First-principles data

Formula	Space group	Case	experimental value	Functional	Remark	Result
GaN	-	under biaxial strain of +2% in the (10-10) plane	-	GFN1-xTB (tight binding)	-	energy relative to the unstrained cell 6.235 meV/atom; mean in-plane stress, positive in tension 3.746 GPa
PdPtAgGa	I4/mmm, #139	-	-	DFT-r2SCAN	-	formation energy -0.46 eV/atom
MoAl	Fd-3m, #227	-	-	vdW-DF3-opt1	without LO-TO splitting	highest zone-center phonon frequency 352 cm-1
MgZn3Zr4Rh4	I4mm, #107	uniaxial [001] strain of -0.8%	-	MS0	-	density of states within about 0.4 eV of the Fermi level 0.631 states/eV per atom
MgNiAgIn	F-43m	-	-	DFT-PBEsol	-	volume 16.2 Å³/atom
Cd5Cu	Pmmm, #47	same cell size and shape as Ag5Cu	-	DFT (LDA)	-	density of states within about 0.2 eV of the Fermi level 0.300 states/eV per atom
Pt4P3N5	R3, #146	-	-	DFT-HSE06	-	density 11.41 g/cm³; mean distance to the nearest neighbour 1.778 Å; lattice constant a 7.275 Å; lattice constant c 8.988 Å; mean distance from N to its nearest neighbour 1.554 Å; mean distance from P to its nearest neighbour 1.650 Å
SrGa2S2Se2	Cccm, #66	-	-	DFT-HSE06	-	formation energy -1.26 eV/atom
θ-Al2Cu	I4/mcm	-	-	SCAN	-	density of states within about 0.2 eV of the Fermi level 0.329 states/eV per atom
Zn2C	P6_3/mmc, #194	-	-	SevenNet-0 (machine-learned potential)	-	volume 13.7 Å³/atom
BaCaSbH	P-6m2, #187	-	-	DFT-HSE06	-	calculated band gap 1.54 eV
MgB2S4	I4/m, #87	-	-	DFT-PBEsol	-	volume 16.8 Å³/atom
HgBe2SSe2	P3m1, #156	-	-	DFT (LDA)	-	volume 18.9 Å³/atom
LiCu2SbS4	I-42m	-	-	DFT-r2SCAN	-	volume 20.1 Å³/atom
GeS2	I-42d, #122	-	volume = 22.88 Å³/atom (diffraction)	MACE-MPA-0 (machine-learned potential)	-	volume 25.3 Å³/atom
BeZn4STe4	I-4	-	-	r2SCAN+D3(BJ)	-	mean electron effective mass 0.15 m_e
Ga4NSb3	Pmm2, #25	-	-	DFT-r2SCAN	-	density 5.807 g/cm³; mean distance to the nearest neighbour 2.307 Å; lattice constant a 4.066 Å; lattice constant b 8.249 Å; lattice constant c 5.611 Å; mean distance from the Sb site to its 4 nearest neighbours 2.638 Å
Hf2Co	P-3m1, #164	same cell size and shape as Hf2Ru	-	DFT-r2SCAN	-	density of states within about 0.2 eV of the Fermi level 1.442 states/eV per atom
Ti2CuAl3	R-3m, #166	-	-	TM	-	calculated band gap 0.00 eV
La2InGa3Al4	Amm2, #38	uniaxial [001] strain of +0.8%	-	PBEsol+SOC	-	calculated band gap 0.00 eV
CsCl-type RuSi	Pm-3m, #221	-	-	DFT (LDA)	-	density of states within about 0.4 eV of the Fermi level 0.165 states/eV per atom
BaLaBS4	C2/m, #12	-	-	SevenNet-0 (machine-learned potential)	-	shear modulus (Hill average) 16.50 GPa; Young's modulus (Hill average) 43.22 GPa; Poisson's ratio (Hill average) 0.310; longitudinal speed of sound in a polycrystal 3.884 km/s; transverse speed of sound in a polycrystal 2.038 km/s; elastic Debye temperature 232.7 K
Sn6SiO8	F-43m	at 5 GPa	-	HISS	without LO-TO splitting	highest zone-center phonon frequency 916 cm-1
Sn2PbSi	P-6m2, #187	uniaxial [0001] strain of -2%	-	r2SCAN+SOC	-	volume 32.0 Å³/atom
Au2AgGa2	P-3m1	-	-	LDA (VWN)	-	calculated band gap 0.00 eV
KAuBr2	P6_3/mmc, #194	-	-	HISS+SOC	-	mean electron effective mass 0.54 m_e
LuAlBr6	C2, #5	-	-	r2SCAN+D3(BJ)	-	calculated band gap 4.03 eV
Mg2YAg	F-43m, #216	-	-	PET-OMAD-S (machine-learned potential)	-	formation energy -0.20 eV/atom
chalcopyrite CuGaSe2	-	uniaxial [100] strain of -0.8%	unstrained CuGaSe2 (I-42d): volume = 21.76 Å³/atom (293 K, diffraction)	DFT-r2SCAN	-	volume 21.8 Å³/atom
MoSi2-type Ti2Pd	I4/mmm, #139	-	-	GAM	-	formation energy -0.33 eV/atom
Ca3IrC4	C2/m, #12	-	-	DFT-r2SCAN	-	mean distance from the Ir site to its 2 nearest neighbours 1.960 Å
BaZnO2	P3_121, #152	uniaxial [1-100] strain of -3%, laterally clamped	-	DFT-HSE06	without LO-TO splitting	highest zone-center phonon frequency 659 cm-1